Calculated properties

With r2SCAN meta-GGA, we obtain for CaCu2Al (P63/mmc, no. 194) a ΔEf of -0.3 eV/atom.
Calculations on TlBaLaSc2Se2S4 (Cc) with r2SCAN meta-GGA yield a ΔEf of -2.0 eV/atom.
Calculations on Ru2ZnB2 (Cmmm) with r2SCAN meta-GGA yield a ΔEf of -0.2 eV/atom.
Calculations on Ga2O3 (C2/c) with r2SCAN meta-GGA yield a ΔEf of -2.1 eV/atom. Experiment gives Ga2O3 (C2/m) a formation enthalpy of -1079 kJ/mol.
With r2SCAN meta-GGA, we obtain for TlIO3 (R3m, no. 160) a ΔEf of -0.6 eV/atom. When TlIO3 (R3m) is measured, the formation enthalpy is -267.4 kJ/mol, or -0.5542 eV/atom (298.15 K, evaluated thermochemical data).
With r2SCAN meta-GGA, we obtain for LaMo2Si2C (P4/mmm, no. 123) a ΔEf of -0.5 eV/atom.
Calculations on Ti5In2C3 (R-3m) with DFT (PBEsol) yield a ΔEf of -0.8 eV/atom.
With r2SCAN meta-GGA, we obtain for NbAu4 (I4/m, no. 87) a ΔEf of 0.0 eV/atom.
With r2SCAN meta-GGA, we obtain for GeSiAs2 (Cm) a ΔEf of 0.0 eV/atom.
With r2SCAN+rVV10, we obtain for Zn3AsI3 (Pmm2, no. 25) a ΔEf of -0.5 eV/atom.
With r2SCAN meta-GGA, we obtain for MgTaVPt3Ge3 (Cm) a ΔEf of -0.6 eV/atom.
With r2SCAN+U, we obtain for Na2MgMnF6 (Pna21) a ΔEf of -3.2 eV/atom.